DFT results

Mg2Ga2Te2Se3 (space group P-3m1)
functional: r2SCAN+D3(BJ)
Young's modulus (Hill average): 35.53 GPa
elastic constant C11: 74.16 GPa
elastic constant C12: 47.25 GPa
elastic constant C13: 15.85 GPa
elastic constant C44: 9.81 GPa

AgCuIn2S3Te (space group Cm, monoclinic)
functional: r2SCAN
volume: 25 Å³/atom

CPb4Si7 (space group Pm, monoclinic)
functional: HSE06
calculated band gap: 0.0 eV

B2GaO6Sc (space group R-3, rhombohedral)
functional: HSE06
calculated band gap: 6.5 eV

GeInLiSe4 (space group I-4, tetragonal)
functional: PET-OMat-S (machine-learned potential)
elastic constant C44: 20.77 GPa
Poisson's ratio (Hill average): 0.237
longitudinal speed of sound in a polycrystal: 2.933 km/s
transverse speed of sound in a polycrystal: 1.723 km/s
elastic Debye temperature: 189.5 K

Co2CuO4Pd (space group P2/m, monoclinic)
functional: SevenNet-l3i5 (machine-learned potential)
remark: without LO-TO splitting
highest zone-center phonon frequency: 593 cm-1

ordered Hf0.5Zr0.5O2 (space group P-4m2, tetragonal), under biaxial strain of +1.2% in the (001) plane
functional: PBEsol
strain normal to the (001) plane: -0.471 %

Ga5Al3As8 (space group R3m), R3m order with 12% unlike pairs
functional: WC
remark: doubtful: it includes the strain energy of another functional's geometry
energy relative to the R3m order with 38% unlike pairs: -0.691 meV/atom

AlO7ScZn4 (space group P6_3/mmc, hexagonal)
functional: PBEsol
calculated smallest direct gap: 1.811 eV

O5Pr2S2Zr2 (space group I4/mmm, tetragonal)
functional: MACE-MPA-0 (machine-learned potential)
elastic constant C44: 26.02 GPa
Poisson's ratio (Hill average): 0.346
longitudinal speed of sound in a polycrystal: 5.893 km/s
transverse speed of sound in a polycrystal: 2.857 km/s
elastic Debye temperature: 363.7 K

NbPb6V2 (space group C222, orthorhombic)
functional: revTPSS
density of states within about 0.2 eV of the Fermi level: 0.745 states/eV per atom
spin polarisation near the Fermi level: 6.30 %
largest spin moment on one atom: 2.271 μB

AlB2N2P (space group P3m1, trigonal)
functional: PET-OMAD-S (machine-learned potential)
bulk modulus: 203 GPa

AlKO8Se2 (space group P-3m1, trigonal), at 8 GPa
functional: PBEsol
median energy of the optical transitions: 10.25 eV

Fe6In2Pb3Sn (space group Imm2, orthorhombic), at 9 GPa
functional: LDA
remark: not the ground state
calculated band gap: 0.0 eV

InPu2Rh2 (space group P4/mbm, tetragonal), uniaxially strained by +2.4% along [100]
functional: PBEsol+SOC
net magnetic moment: 1.7 μB/atom

AsTe (space group Fm-3m, cubic), uniaxially strained by +0.5% along [001]
functional: HISS+SOC
density of states within about 0.2 eV of the Fermi level: 0.447 states/eV per atom
mean Fermi velocity: 16.40 10⁵ m/s
energy relative to the unstrained cell: 0.247 meV/atom
uniaxial stress, positive in tension: 0.723 GPa

ordered Zr0.25Ti0.75O2 (space group Pm, monoclinic), uniaxially strained by -2.4% along [010]
functional: SG4
mean electron effective mass: 3.76 m_e

Mg4LaGa3 (space group P4/mmm)
functional: HISS
lowest optical phonon at the zone centre (negative if imaginary): 84.19 cm⁻¹

CaRh2S6 (space group P-31m, trigonal)
functional: r2SCAN
density: 4.199 g/cm³
mean distance to the nearest neighbour: 2.414 Å
lattice constant a: 6.446 Å
lattice constant c: 4.817 Å
mean distance from the Ca site to its 6 nearest neighbours: 2.763 Å

elpasolite Cs2F6KV
functional: r2SCAN
volume: 18 Å³/atom
lab value: volume = 18.51 Å³/atom (diffraction)

C4H7I2NS2 (space group Cc, monoclinic), uniaxially strained by +1.6% along [010]
functional: DSH+SOC
calculated band gap: 4.1 eV

MnPt2Pd8 (space group C2/m), spins alternating (110) planes
functional: PBEsol
density of states within about 0.4 eV of the Fermi level: 1.338 states/eV per atom
largest spin moment on one atom: 3.868 μB
energy relative to the ferromagnetic start: -17.49 meV per Mn atom

AuC2Cr4Ge (space group P-6m2, hexagonal)
functional: HSE06
remark: without LO-TO splitting
highest zone-center phonon frequency: 685 cm-1

ordered CaS0.8Se0.2 (space group C2/m, monoclinic), under +1.5% shear between [001] and [010]
functional: PET-OMat-S (machine-learned potential)
energy relative to the unstrained cell: 0.697 meV/atom
shear stress: 0.623 GPa